DFT results

Task: estimate the PET-OMAD-S (machine-learned potential) result for Pb2TeS in P4/mmm (+3.6% shear strain between [110] and [001]) (remark: without LO-TO splitting).
Answer: highest Γ-point phonon frequency 98 cm^-1

Q: What does GGA-PBEsol give for CuAu-ordered GaP0.5As0.5 in P-4m2 (remark: without LO-TO splitting)?
A: The highest Γ-point phonon frequency is 344 cm^-1.

Task: estimate the GGA-PBEsol result for Cu4NBr in P-43m (remark: without LO-TO splitting).
Answer: highest Γ-point phonon frequency 695 cm^-1

Task: estimate the r2SCAN meta-GGA result for bismuth sodium titanate (NaBiTi2O6) in R3 (-0.8% uniaxial strain parallel to [0001]) (remark: without LO-TO splitting).
Answer: highest Γ-point phonon frequency 818 cm^-1

Task: estimate the r2SCAN+rVV10 result for TiSiC2 in P3m1 (remark: without LO-TO splitting).
Answer: highest Γ-point phonon frequency 751 cm^-1

Experiment gives CuInO2 (3-layer polytype, R-3m) a highest zone-centre phonon of 678 cm⁻¹ (powder, Raman).
Q: What does GGA-PBEsol give for 2H-copper indium oxide in P63/mmc (remark: without LO-TO splitting)?
A: The highest Γ-point phonon frequency is 710 cm^-1.

Q: What does PET-OMAD-S (machine-learned potential) give for ordered GaAs0.2Sb0.8 in P4/mmm (remark: without LO-TO splitting)?
A: The highest Γ-point phonon frequency is 142 cm^-1.

Experimentally, unstrained LiH2N (tetragonal lithium amide, I-4) has a highest zone-centre phonon of 3324 cm⁻¹ (powder, Raman microscopy).
Q: What does r2SCAN+D4 give for alpha-LiH2N in I-4 (-4.5% biaxial strain in the (110) plane) (remark: without LO-TO splitting)?
A: The highest Γ-point phonon frequency is 3533 cm^-1.

Task: estimate the GGA-PBEsol result for FeTeS in Pmn21 ([001]–[100] shear strain: +6.75%) (remark: without LO-TO splitting).
Answer: highest Γ-point phonon frequency 366 cm^-1

In the lab, unstrained K2NaAlF6 (Fm-3m) shows a highest zone-centre phonon of 590 cm⁻¹ (infrared band).
Task: estimate the r2SCAN meta-GGA result for K2NaAlF6 in Fm-3m (+2% biaxial strain in the (111) plane, other dimensions held) (remark: without LO-TO splitting).
Answer: highest Γ-point phonon frequency 572 cm^-1

Task: estimate the Stillinger-Weber (force field) result for ordered CdS0.5Se0.5 in P3m1 (ε = +1.5% along [0001], all other strain components zero) (remark: without LO-TO splitting).
Answer: highest Γ-point phonon frequency 359 cm^-1

Task: estimate the GGA-PBE result for sodium indate (NaInO2) in R-3m (remark: without LO-TO splitting).
Answer: highest Γ-point phonon frequency 460 cm^-1

Task: estimate the PET-OMAD-S+D3(BJ) (machine-learned potential) result for ZrRuN2 in R-3m (remark: without LO-TO splitting).
Answer: highest Γ-point phonon frequency 636 cm^-1

Q: What does GGA-PBEsol give for Cs2AgYCl6 in Fm-3m (-2% equibiaxial strain in (001)) (remark: without LO-TO splitting)?
A: The highest Γ-point phonon frequency is 309 cm^-1.

Q: What does GGA-PBEsol give for GaAl2As2Bi in P3m1 (remark: without LO-TO splitting)?
A: The highest Γ-point phonon frequency is 356 cm^-1.

Q: What does PBE+D3(BJ) give for NaTl-type lithium aluminide (+3% uniaxial strain parallel to [001]) (remark: without LO-TO splitting)?
A: The highest Γ-point phonon frequency is 385 cm^-1.

Q: What does DFT-LDA give for ordered Sc0.25In0.75N in Pm-3m (remark: without LO-TO splitting)?
A: The highest Γ-point phonon frequency is 502 cm^-1.

Task: estimate the GGA-PBE result for ordered Ge0.9Si0.1 in R3m (remark: without LO-TO splitting).
Answer: highest Γ-point phonon frequency 372 cm^-1

Q: What does SevenNet-0 (machine-learned potential) give for Sc4YN5 in Immm (remark: without LO-TO splitting)?
A: The highest Γ-point phonon frequency is 633 cm^-1.

When InTaO4 (P2/c) is measured, the highest zone-centre phonon is 829 cm⁻¹ (powder, Raman scattering).
Task: estimate the CHGNet 0.3.0 (machine-learned potential) result for monoclinic indium tantalate (remark: without LO-TO splitting).
Answer: highest Γ-point phonon frequency 742 cm^-1

Task: estimate the GGA-PBEsol result for AuScSe2 in P3m1 (+1.2% biaxial strain in the (11-20) plane) (remark: without LO-TO splitting).
Answer: highest Γ-point phonon frequency 277 cm^-1

Q: What does GGA-PBEsol give for ordered MgS0.5Se0.5 in R-3m (remark: without LO-TO splitting)?
A: The highest Γ-point phonon frequency is 345 cm^-1.

Q: What does PET-OMAD-S (machine-learned potential) give for Li2NbSbSe6 in R-3 (remark: without LO-TO splitting)?
A: The highest Γ-point phonon frequency is 324 cm^-1.

Q: What does SevenNet-0 (machine-learned potential) give for ZrTaF6 in Fm-3m (remark: without LO-TO splitting)?
A: The highest Γ-point phonon frequency is 422 cm^-1.

Task: estimate the GGA-PBE result for FeB-type titanium monosilicide in Pnma (+1% uniaxial strain parallel to [001]) (remark: without LO-TO splitting).
Answer: highest Γ-point phonon frequency 446 cm^-1

Task: estimate the GGA-PBEsol result for chalcopyrite ZnSnP2 in I-42d (remark: without LO-TO splitting).
Answer: highest Γ-point phonon frequency 350 cm^-1

Q: What does GGA-PBEsol give for Cs2LiSbI6 in Fm-3m (+0.75% equibiaxial strain in (001)) (remark: without LO-TO splitting)?
A: The highest Γ-point phonon frequency is 215 cm^-1.

Task: estimate the PW91 result for rock-salt zirconium nitride in Fm-3m (remark: without LO-TO splitting).
Answer: highest Γ-point phonon frequency 480 cm^-1

Experimentally, unstrained MoP (P-6m2) has a highest zone-centre phonon of 409 cm⁻¹ (single crystal, Raman at room temperature).
Q: What does vdW-DF-cx give for molybdenum phosphide (MoP) in P-6m2 (-1% equibiaxial strain in (10-10)) (remark: without LO-TO splitting)?
A: The highest Γ-point phonon frequency is 421 cm^-1.

Q: What does PET-OMat-S (machine-learned potential) give for HgZnSSe in P3m1 (remark: without LO-TO splitting)?
A: The highest Γ-point phonon frequency is 278 cm^-1.

Experiment gives WSi2 (I4/mmm) a highest zone-centre phonon of 450 cm⁻¹ (film, Raman scattering).
Task: estimate the GGA-PBEsol result for tetragonal tungsten disilicide (remark: without LO-TO splitting).
Answer: highest Γ-point phonon frequency 445 cm^-1

Q: What does GGA-PBEsol give for an isolated sheet of tungsten dioxide (WO2) (remark: without LO-TO splitting)?
A: The highest Γ-point phonon frequency is 712 cm^-1.